First-principles data

- Au₃Te₆BrCl₂ (space group P1, triclinic): PET-OMat-S (machine-learned potential) volume 30.8 Å³ per atom
- molybdenum diselenide (space group R3̄m, rhombohedral): r2SCAN+rVV10 volume 20.4 Å³ per atom
- TiZrCoSi₂ (space group C2/m, monoclinic): r²SCAN volume 14.8 Å³ per atom
- SrCu (space group P63/mmc): HSE06 density of states within about 0.2 eV of the Fermi level 0.465 states/eV per atom, shear modulus (Hill average) 10.80 GPa, Young's modulus (Hill average) 27.95 GPa, elastic constant C11 48.23 GPa, elastic constant C12 21.00 GPa, elastic constant C13 9.94 GPa
- ZnTe (space group P6422), at 4 GPa: r²SCAN calculated smallest direct gap 1.353 eV [expt.: ZnTe (cubic, F-43m) at ambient pressure: band gap = 2.26 eV (300 K)]
- TiSiGe (space group Amm2, orthorhombic), +1.5% equibiaxial strain in (010), other strain components zero: HSE06 density of states within about 0.2 eV of the Fermi level 0.178 states/eV per atom
- YZnPb₂ (space group P4/nmm, tetragonal): PET-OMAD-S (machine-learned potential) bulk modulus 54 GPa
- SrPtBr₆ (space group R3̄, rhombohedral): PET-OMat-S (machine-learned potential) elastic constant C44 10.31 GPa, Poisson's ratio (Hill average) 0.312, longitudinal speed of sound in a polycrystal 2.388 km/s, transverse speed of sound in a polycrystal 1.248 km/s, elastic Debye temperature 130.7 K
- HfZrSiO₆ (space group P3m1, trigonal), in the unit cell of HfZrTiO₆: PBEsol mean electron effective mass 1.42 electron masses
- Sn₄S₆SeTe (space group R3m, rhombohedral): HSE06 volume 25.3 Å³ per atom
- MgGa₂Se₃Te (space group P1, triclinic), P1 ordered phase, 42% dissimilar pairs: PET-OMat-S (machine-learned potential) formation energy -0.70 eV per atom
- CaMnSb2 (space group P4/nmm), -1.5% biaxial strain in the (001) plane: AM05 net magnetic moment 0.00 μB per atom
- CoPd₄ (space group I4/m, tetragonal), (001)-layered antiferromagnetic order: r²SCAN net magnetic moment 0.00 μB per atom
- TlZn2I5 (space group C2): HSE06 calculated smallest direct gap 4.139 eV
- ScV₂ (space group P6/mmm, hexagonal): r²SCAN lattice constant a 4.521 Å, lattice constant c 2.775 Å, density 4.964 g/cm³, mean distance to the nearest neighbour 2.665 Å, shortest distance from V to its first shell of neighbours 2.610 Å, longest distance from V to its first shell of neighbours 2.956 Å
- hcp copper: RPA@r2SCAN energy relative to the fcc structure -16.20 meV/atom
- Sr₂Zn₄Ga₃Sn (space group P4̄m2, tetragonal), P = 2 GPa: PET-MAD-S 1.6 (machine-learned potential) volume 20.3 Å³ per atom
- Fe₅Si (space group C2/m, monoclinic), nonmagnetic calculation: optB86b-vdW (remark: doubtful: it includes the strain energy of another functional's geometry) energy relative to the ferromagnetic start 103.2 meV per Fe atom
- SBN50 (space group P2/m, monoclinic), (100)-plane biaxial strain: +2.4%: PBEsol mean electron effective mass 0.75 electron masses
- ZrTi₂S (space group Cmcm, orthorhombic): PET-OMat-S (machine-learned potential) volume 16.4 Å³ per atom
- TiFe₄Ir (space group F4̄3m, cubic), +1.2% axial strain in the [001] direction: PBEsol volume 11.9 Å³ per atom
- VZrS₄ (space group I4̄, tetragonal): PBEsol volume 24.3 Å³ per atom
- Ta₂Ru₄NiPt (space group P4/mmm, tetragonal): SevenNet-0 (machine-learned potential) lowest optical phonon at the zone centre (negative if imaginary) 57.94 cm⁻¹
- Ge₂TeS₃ (space group C2, monoclinic), -1% axial strain in the [010] direction: r²SCAN volume 27.3 Å³ per atom
- C₁₂H₈AgN₅O₃ (space group C2, monoclinic), P = 1 GPa: HSE06+D3(BJ) volume 10.3 Å³ per atom [expt.: C12H8AgN5O3 (C2) at ambient pressure: volume = 11.46 Å³/atom (293 K, diffraction)]
- L21 NbCo₂Al, -1.5% [001] uniaxial strain, lateral dimensions fixed: vdW-DF-cx net magnetic moment 0.50 μB per atom [expt.: unstrained NbCo2Al (L2_1, Fm-3m): saturation moment per atom = 0.338 μB]
- La₂SbSe (space group Fd3̄m, cubic): SevenNet-0 (machine-learned potential) formation energy -1.66 eV per atom
- nickel(II) orthosilicate (space group Fd3̄m, cubic), -1% axial strain in the [111] direction: r2SCANh largest spin moment on one atom 1.704 μB [expt.: unstrained Ni2SiO4 (Pnma): ordered moment = 2.03 μB (for Ni, 2 K, neutron powder diffraction)]
- Zr₄Fe₇Ge₆ (space group Im3̄m, cubic): r²SCAN net magnetic moment 0.99 μB per atom
- Sc₂Rh₄ZnSn (space group R3̄m, rhombohedral): r²SCAN volume 15.5 Å³ per atom
- Cr2Fe3Co2 (space group Cm): MACE-MPA-0 (machine-learned potential) (remark: doubtful: it relaxed to a cell whose proportions differ from the given one's by over 8%) lowest optical phonon at the zone centre (negative if imaginary) 70.51 cm⁻¹
- Ti₄CoCu₈Al₃ (space group P4/mmm, tetragonal), P = 8 GPa: r2SCAN+rVV10 density of states within about 0.4 eV of the Fermi level 0.536 states/eV per atom, spin polarisation near the Fermi level 3.10 %, largest spin moment on one atom 1.743 μB